Simulation summary

1. Sr3V2MoGe3 [Pmmn]: r2SCAN meta-GGA atomic volume 25 Å3/atom
2. bismuth oxide [I213]: r2SCAN meta-GGA atomic volume 23 Å3/atom [expt.: Bi2O3 (P-421c): volume = 16.88 Å³/atom (diffraction)]
3. arsenic triselenide [Pnma]: r²SCAN+D4 atomic volume 25 Å3/atom [expt.: As2Se3 (P21/c): volume = 25.62 Å³/atom (diffraction)]
4. Sn2MgSb2 [C2]: r²SCAN+rVV10 atomic volume 34 Å3/atom
5. TiIrZn [P-3m1]: r2SCAN meta-GGA atomic volume 15 Å3/atom
6. K2Nb3SbO11 [P1]: r2SCAN meta-GGA atomic volume 13 Å3/atom
7. Ga3NiLa4 [Pmm2]: r2SCAN meta-GGA atomic volume 26 Å3/atom
8. RuPtCu2O5 [P-1]: r2SCAN meta-GGA atomic volume 11 Å3/atom
9. NbCo2 [C2/m]: r²SCAN+rVV10 atomic volume 13 Å3/atom [expt.: NbCo2 (Fd-3m): volume = 12.95 Å³/atom (diffraction)]
10. Sr3O6S [I41/amd]: r2SCAN meta-GGA atomic volume 20 Å3/atom
11. Ag2NaKTe2 [C2/m]: r²SCAN+rVV10 atomic volume 29 Å3/atom
12. strontium scandate [Pnma]: r2SCAN meta-GGA atomic volume 12 Å3/atom
13. MgK6Si8 [Pa-3]: r2SCAN meta-GGA atomic volume 34 Å3/atom
14. AlInAg2O4 [Pbcm]: r2SCAN meta-GGA atomic volume 13 Å3/atom
15. Rh3Sc3P2S [P-62m]: r2SCAN meta-GGA atomic volume 15 Å3/atom
16. MnMgGeTe3 [Pmn21]: r²SCAN+rVV10 atomic volume 28 Å3/atom